Simulation summary

Q: What does r2SCAN meta-GGA give for Li₅Ni₂N₃ (No. 12)?
A: The average volume per atom is 12.2 Å³/atom.

Task: estimate the r2SCANh result for SrAcCuH6 (C2).
Answer: average volume per atom 14.3 Å³/atom

Task: estimate the r2SCAN+rVV10 result for tin(IV) fluoride (SnF₄) (No. 139).
Answer: average volume per atom 12.7 Å³/atom
As measured, it has a volume of 13.01 Å³/atom (diffraction).

Task: estimate the HSE06 hybrid DFT result for La₂CuAlO₆ (No. 148).
Answer: average volume per atom 11.2 Å³/atom

Q: What does DFT (PBE) give for AgPbF₈ (No. 12)?
A: The average volume per atom is 17.1 Å³/atom.

Q: What does r2SCAN meta-GGA give for iron tetrafluoride (FeF₄) (No. 65)?
A: The average volume per atom is 13.1 Å³/atom.

Q: What does DFT (PBE) give for Eu₂O₂Br (No. 139)?
A: The average volume per atom is 21.8 Å³/atom.

Q: What does HSE06 hybrid DFT give for HgIO₃ (No. 12)?
A: The average volume per atom is 18.9 Å³/atom.

Task: estimate the r2SCAN meta-GGA result for lithium molybdate (Li₂MoO₄) (No. 82).
Answer: average volume per atom 13.3 Å³/atom
Experimentally, Li2MoO4 (R-3) has a volume of 13.49 Å³/atom (150 K, diffraction).

Q: What does HSEsol give for Cu₂SiSe₃ (No. 9)?
A: The average volume per atom is 20.3 Å³/atom.

Task: estimate the r2SCAN+D4 result for Ag₂BiTeI₃ (No. 8).
Answer: average volume per atom 33.3 Å³/atom

Q: What does r2SCAN+U give for YTiF₆ (No. 71)?
A: The average volume per atom is 17.9 Å³/atom.

Task: estimate the DFT (PBE) result for Mn3P3N8 (R-3m).
Answer: average volume per atom 8.5 Å³/atom

Task: estimate the r2SCAN+rVV10 result for platinum ditelluride (PtTe₂) (No. 61).
Answer: average volume per atom 27.9 Å³/atom
In the lab, PtTe2 (P-3m1) shows a volume of 24.43 Å³/atom (diffraction).

Q: What does r2SCAN+rVV10 give for Co2FeSe4 (C2/m)?
A: The average volume per atom is 16.9 Å³/atom.

Q: What does r2SCAN meta-GGA give for Ca4SeS3 (Cmmm)?
A: The average volume per atom is 23.8 Å³/atom.